DFT results

PBEsol run on NaLiAgP [F-43m, #216] finished: Voigt–Reuss–Hill shear modulus = 21.26 GPa, VRH-averaged elastic modulus E = 56.72 GPa, elastic stiffness c11 = 76.76 GPa, elastic stiffness c12 = 47.11 GPa, elastic stiffness c44 = 27.07 GPa, Poisson's ratio from the Hill-averaged bulk and shear moduli = 0.334
r²SCAN run on Zr3Au [P4/mmm, #123] finished: atomic volume = 21.6 Å3/atom [observed: Zr3Au (Pm-3n): volume 20.64 Å³/atom (diffraction)]
r²SCAN run on Mg3BN3 [P4/mmm], at 15 GPa finished: lowest zone-center optical phonon frequency (negative if imaginary) = 148.5 cm⁻¹
MACE-MPA-0+D3(BJ) (machine-learned potential) run on Ge3Ga3Sb3SeS2 [P31m, #157] finished: lowest zone-center optical phonon frequency (negative if imaginary) = 33.07 cm⁻¹